First-principles data

Formula; Space group; Case; Theory; Remark; Result; measured
AlSb with 7% AlAs, doped with 10^19 cm⁻³ Zn, grown at 900 °C with anion share 0.7; -; -; HSE (33% exact exchange) defect energies in mass action; -; "log₁₀(p/cm⁻³) 19.00; solute supersaturation Δμ -0.622 eV"; -
La2NiSb (101) surface; Pnma, #62; -; r²SCAN+rVV10; -; work function φ 3.60 eV; -
Ru: the Ru(0001) surface with 1 F and 2 H added, structure dbb4d5; -; -; PBEsol; -; energy difference ΔE with respect to the starting configuration -3.80 eV; -
Lu2Be2SiO7; P-421m, #113; ion: Cu, by: interstitial, directions: 1; r²SCAN (on a learned potential's structures, which DFT didn't relax again where its forces were small, with any size correction from that potential's own relaxations); -; activation energy for interstitial copper hopping 1.11 eV; -
PdZr2SnTe2; P-4m2, #115; -; r2SCAN; -; E_form -0.79 eV atom⁻¹; -
AuSbTe; C2/c, #15; -; r²SCAN+rVV10; -; E_form -0.12 eV atom⁻¹; -
TbRhSb (101) surface; Pnma, #62; -; RPBE; -; "RPBE ΔE_ads(*H) -0.43 eV; CH3 adsorption energy (RPBE) 0.63 eV; RPBE adsorption energy difference ΔE_H − ΔE_CH3 -1.07 eV"; -
Hf2CS MAX phase; -; -; r²SCAN+rVV10; -; E_form -1.53 eV atom⁻¹; -
orthorhombic GeS; -; -; vdW-DF3-opt2; -; E_form -0.34 eV atom⁻¹; formation enthalpy -69 kJ/mol (orthorhombic)
Pb2Cu2Ge3O9; P3, #143; -; HSE06+D3; -; E_form -1.34 eV atom⁻¹; -
Zn2TaN3; P-3m1, #164; -; HSE06+D3; -; net magnetic moment μ 0.00 μ_B/atom; -
vacancy-ordered double perovskite Cs2SnBr6; -; -; r2SCAN; -; net magnetic moment μ 0.00 μ_B/atom; -
Ba2ZnAs2 (100) surface; Ibam, #72; -; r²SCAN+rVV10; -; "ionization potential (same functional as the slab calculation) 2.84 eV; E_vac − E_CBM with the slab's XC functional 1.97 eV"; -
CsThAu4; P6/mmm; -; r2SCAN; -; E_form -0.57 eV atom⁻¹; -
Ca2CuZn2P3; P63/mmc; -; r²SCAN+rVV10; -; "density ρ 4.12 g/cm^3; energy relative to competing phases -1 meV per atom; energy of cohesion 3.73 eV atom⁻¹"; -
TlCu5Se3; P4/mmm, #123; -; r2SCAN; -; atomic volume 17.9 Å^3/atom; -
CuGaSe2, doped with 10^16.2 cm⁻³ Zn, grown at 580 °C with anion share 1 and copper share 1; -; -; HSE (33% exact exchange); -; acceptor transition level relative to the VBM 0.0408 eV; -
PbI2; P4/nmm, #129; -; HSE06; -; computed smallest valence-to-conduction band separation at the same k-point 2.43 eV; PbI2 (P-3m1): band gap 2.5 eV (earlier measurements by other methods)
NdSmNi4Si4; P4/mmm; -; r2SCAN; -; "density ρ 6.90 g/cm^3; energy relative to competing phases 0 meV per atom; density of states at the Fermi level 0.57 per eV per atom"; -
Pb2Ti7SnO20 (110) surface; Cmm2, #35; against: water; r²SCAN+rVV10; -; "ionization energy (IE) calculated with a semilocal XC functional 7.65 eV; E_vac − E_CBM (semilocal DFT) 6.09 eV; height of the semi-local DFT conduction band edge above the water reduction level at pH 7 -2.06 eV; E(O₂/H₂O) − E_VBM (semilocal DFT, pH 7) 2.39 eV; limiting overpotential available for splitting neutral water from non-hybrid DFT -2.06 eV"; -
AgCuS; Cmcm; -; r2SCAN; -; "density ρ 6.14 g/cm^3; energy relative to competing phases 17 meV per atom; energy of cohesion 3.42 eV atom⁻¹"; density 6.26 g/cm³ (stromeyerite, from X-ray cell)
rutile GeO2; P42/mnm; -; HSE06; -; computed bandgap 3.81 eV; band gap 4.68 eV (rutile, 10 K, optical absorption)
BaNiS2; P4/nmm; (111) surface, no spin; PBE; -; work function φ 3.95 eV; -
Hf3Cu4Sn4 (20-1) surface; C2/m, #12; -; r2SCAN; on (20−1), nearest to Hf; final-state energy for NH3 dissociation onto adjacent sites (r2SCAN) -1.58 eV; -
Ba3Cu2H8; R-3m, #166; -; HSE06; -; computed bandgap 2.73 eV; -
HfO2: polar orthorhombic HfO2 with 1 Si added, and 1 Hf and 2 O removed, in charge state +2, structure 2f8495; -; -; PBEsol; -; energy difference ΔE with respect to the starting configuration -0.37 eV; -
kyawthuite (BiSbO4); C2/c; -; HSE06; -; computed smallest valence-to-conduction band separation at the same k-point 4.57 eV; -
LiRhO2; Fd-3m; (100) surface; r2SCAN; -; surface energy 1.28 J m⁻²; -
ThRuSi3; I4mm, #107; -; r²SCAN+rVV10; -; "density ρ 7.89 g/cm^3; energy relative to competing phases -30 meV per atom; energy of cohesion 6.28 eV atom⁻¹; density of states at the Fermi level 0.32 per eV per atom"; -
MgPt6Ag (110) surface; Fm-3m, #225; -; PBE; -; surface energy 1.49 J m⁻²; -
Ca4P2O; I4/mmm, #139; -; r2SCAN; -; E_form -1.91 eV atom⁻¹; -
AgPb2Se6 (001) surface; I4/mcm, #140; a different cut; r²SCAN+rVV10; -; surface energy 0.49 J m⁻²; -